DFT results

- NbWS2Se2 (P-6m2, hexagonal): rSCAN computed energy band gap 0.0 eV
- Ta3SeI7 (P63mc, hexagonal), at 4 GPa: DFT (LDA) computed energy band gap 0.5 eV
- Bi2Te3, sheet: HSEsol computed energy band gap 1.3 eV
- ordered In0.5Ga0.5N (P-4m2, tetragonal): PBE0@PBE computed energy band gap 2.0 eV [experiment: In0.5Ga0.5N (alloy, wurtzite, P63mc): band gap = 1.75 eV (film, 295 K, optical absorption)]